[GW (G0W0@PBE)] ZrMg4N4 (P-43m, #215): computed smallest direct gap = 3.688 eV
[GGA-PBE] Bi2As2SeS3Te2, sheet, on the lattice of Bi2Sb2SeS3Te2: computed smallest direct gap = 0.956 eV
[GLLB-SC] ordered In0.5Ga0.5N (P3m1, #156), (0001) biaxial strain, ε = -1%: computed smallest direct gap = 0.864 eV [expt.: In0.5Ga0.5N (alloy, wurtzite, P63mc): band gap = 1.75 eV (film, 295 K, optical absorption)]
[HSE06+D3(BJ)-ATM] 2H delafossite CuYO2: computed smallest direct gap = 4.239 eV
[HSE06@PBE] hexagonal GaP: computed smallest direct gap = 2.156 eV [expt.: GaP (wurtzite, P63mc): band gap = 2.13 eV (nanostructure, 4 K)]
[HSE] ZnPbS2 (P-6m2): computed smallest direct gap = 0.997 eV
[PBE0@PBE] Ga2In4Se5S, sheet, +0.75% in-plane biaxial strain: computed smallest direct gap = 3.166 eV
[GW (G0W0@PBE)] W4S5Se3 (Pm), Pm order with 55% unlike pairs: computed smallest direct gap = 1.643 eV